Fe2PtNi in Pmmm, No. 47, biaxially strained by -0.8% in the (010) plane by EAM (force field) => mean atomic volume 12 Å³ per atom
PtNi3Ge2Si2 in Pm, +1.5% biaxial strain in the (001) plane by SevenNet-l3i5 (machine-learned potential) => mean atomic volume 14 Å³ per atom
In4As3Sb in Cm, No. 8 by DFT-PBEsol => mean atomic volume 30 Å³ per atom
AuPdSn2 in P-3m1, No. 164 by PET-MAD-S 1.6 (machine-learned potential) => mean atomic volume 21 Å³ per atom
LaYCo4P4 in C2/m, No. 12, biaxially strained by +1% in the (001) plane by DFT-PBE => mean atomic volume 15 Å³ per atom
MnPdPt2O6 in Cmmm, No. 65 by PBE+U => mean atomic volume 12 Å³ per atom
BaPbTi2O6 in P4/mmm by MACE-MPA-0 (machine-learned potential) => mean atomic volume 13 Å³ per atom
hcp nickel by EAM (force field) => mean atomic volume 11 Å³ per atom [measured: Ni (Fm-3m): volume = 10.94 Å³/atom (293 K, diffraction)]
MgCd3O4 in Amm2, No. 38 by DFT-PBEsol => mean atomic volume 16 Å³ per atom
Ca2TiCrO6 in P4/mmm by SevenNet-0 (machine-learned potential) => mean atomic volume 11 Å³ per atom
YSc2N3 in Cmcm, No. 63 by MACE-MPA-0 (machine-learned potential) => mean atomic volume 13 Å³ per atom
cadmium sulfide (CdS) in P6_3mc, No. 186 by DFT (LDA) => mean atomic volume 24 Å³ per atom [measured: CdS (F-43m): volume = 24.81 Å³/atom (diffraction)]
cubic cesium lead fluoride by CHGNet 0.3.0+D3(BJ) (machine-learned potential) => mean atomic volume 23 Å³ per atom [measured: volume = 21.77 Å³/atom (diffraction)]
L12 PdCu3 in Pm-3m, No. 221 by DFT-PBEsol => mean atomic volume 12 Å³ per atom [measured: volume = 12.56 Å³/atom (diffraction)]
InCuO in Cmme, No. 67 by DFT-PBEsol => mean atomic volume 17 Å³ per atom
WMoS2Se2 in Cm, -0.75% biaxial strain in the (100) plane by r2SCAN+D3(BJ) => mean atomic volume 19 Å³ per atom
In2AlGaN4 in Cm, No. 8, biaxially strained by -1% in the (100) plane by GFN1-xTB (tight binding) => mean atomic volume 15 Å³ per atom
GeSi5N8 in Pm, No. 6, -1.5% uniaxial strain parallel to [010] by DFT-PBE => mean atomic volume 11 Å³ per atom
silicon disulfide (SiS2) in Pa-3, No. 205 by PET-OMat-S+D3(BJ) (machine-learned potential) => mean atomic volume 15 Å³ per atom [measured: SiS2 (I-42d): volume = 21.34 Å³/atom (diffraction)]
Ba2SrTi3O9 in Cmmm, No. 65, under 4 GPa by DFT-r2SCAN => mean atomic volume 12 Å³ per atom
NbP in I41md, +0.5% biaxial strain in the (001) plane by DFT-r2SCAN => mean atomic volume 16 Å³ per atom
Sb3As in R-3m by DFT-PBE => mean atomic volume 30 Å³ per atom
Sn2Si3O10 in C2, No. 5 by DFT-PBE (remark: doubtful: it relaxed to a cell whose proportions differ from the given one's by over 8%) => mean atomic volume 27 Å³ per atom
Ni5S8 in C2/m, No. 12, biaxially strained by +2% in the (001) plane by DFT-PBE => mean atomic volume 16 Å³ per atom
PZT 50/50 (Pb2ZrTiO6) in P4mm, No. 99, biaxially strained by -1% in the (100) plane by PET-MAD-S 1.6+D3(BJ) (machine-learned potential) => mean atomic volume 13 Å³ per atom
Al2InGaO6 in P-3m1, No. 164 by vdW-DF-C09 => mean atomic volume 10 Å³ per atom
Li7BiO6 in R3 by MACE-MPA-0 (machine-learned potential) => mean atomic volume 10 Å³ per atom
Sc2AlN3 in I4/mmm by PET-OMat-S (machine-learned potential) => mean atomic volume 11 Å³ per atom
zinc-blende zirconium carbide by DFT-PBE => mean atomic volume 16 Å³ per atom [measured: ZrC (Fm-3m): volume = 12.98 Å³/atom (298 K, diffraction)]
Cd2CrMnF10 in P2_1/c, No. 14 by PBE+U => mean atomic volume 15 Å³ per atom
HfZr3CN3 in Amm2, No. 38 by DFT-PBE => mean atomic volume 12 Å³ per atom
NiZnO2 in P-4m2, No. 115 by rigid-ion Morse (force field) (remark: not the ground state; doubtful: it relaxed to a cell whose proportions differ from the given one's by over 8%) => mean atomic volume 12 Å³ per atom